When Y2TaNbO8 (space group C2) is calculated with r²SCAN, the computed E_gap is 4.16 eV.
In experiments on bulk MgSnN2 (alloy, Fm-3m), the band gap is 2.3 eV. When the (11-20) surface of MgSnN2 (space group P3m1) (3.4 Å film) is calculated with LAK, the computed E_gap is 1.60 eV.
When P1 Sb2 Y3 (space group Immm) is calculated with PBEsol, the computed E_gap is 0.00 eV.
Experiment gives CdTe (P63mc) a band gap of 1.47 eV (film, UV-Vis absorption). When wurtzite CdTe (space group P63mc) is calculated with PBE0@PBE, the computed E_gap is 1.99 eV.